formula & symmetry & case & theory & result & expt. \\
\hline
CsNaBr2 & P4/nmm & - & PET-OMAD-S (machine-learned potential) & lowest optical phonon at the zone centre (negative if imaginary) 22.10 cm⁻¹ & - \\
C$_{6}$H$_{8}$N$_{2}$O$_{3}$ & C2/c, monoclinic & at 6 GPa & r2SCAN+rVV10 & volume 7.1 Å³ per atom & C6H8N2O3 (C2/c) at ambient pressure: volume = 9.15 Å³/atom (120 K, diffraction) \\
SnPdTe3Se & P3m1 & - & DFT-PBEsol & lowest optical phonon at the zone centre (negative if imaginary) 39.39 cm⁻¹ & - \\
Cl$_{6}$Na$_{2}$Os & R$\bar{3}$, rhombohedral & (0001) plane strained biaxially by -1.5% & optPBE-vdW & volume 23.8 Å³ per atom & - \\
BaFeP$_{2}$Pt & F222, orthorhombic & - & PBEsol+DMFT & largest lasting moment of a d shell in the paramagnet 0.926 μB; largest instantaneous moment of a d shell 1.929 μB; mass enhancement of the quasiparticles 1.880 & - \\
C$_{5}$Ge$_{2}$Si$_{7}$ & R3m, rhombohedral & at 1 GPa & r2SCAN+rVV10 & change in volume -1.157 % & - \\
C10H6Se2 & P-1 & +2% biaxial strain in the (001) plane, other dimensions held & HSEsol & calculated smallest direct gap 3.230 eV & - \\
RhSn2 & Cmce & +1% biaxial strain in the (010) plane & HSE12 & volume 20.3 Å³ per atom & unstrained RhSn2 (I4/mcm): volume = 19.37 Å³/atom (diffraction) \\
Zr3Ni4Ge4 & Immm & - & PET-OMat-S (machine-learned potential) & bulk modulus 150 GPa & - \\
InO & P4$_{1}$2$_{1}$2, tetragonal & - & DFT-HSE06 & lattice constant a 5.916 Å; lattice constant c 10.08 Å; density 4.927 g/cm³; mean distance to the nearest neighbour 2.066 Å & - \\
Se$_{3}$Ti$_{2}$ & R$\bar{3}$m, rhombohedral & uniaxial strain ∥ [11$\bar{2}$0]: +1% & HISS & density of states within about 0.2 eV of the Fermi level 0.407 states/eV per atom & - \\
CuAl2-type FeGe$_{2}$ & - & +1.5% [110]/[001] shear strain & BEEF-vdW & density of states within about 0.2 eV of the Fermi level 0.461 states/eV per atom; spin polarisation near the Fermi level -17.14 %; largest spin moment on one atom 1.282 μB & unstrained FeGe2 (tetragonal Al2Cu type, I4/mcm): ordered moment = 1.2 μB (for Fe) \\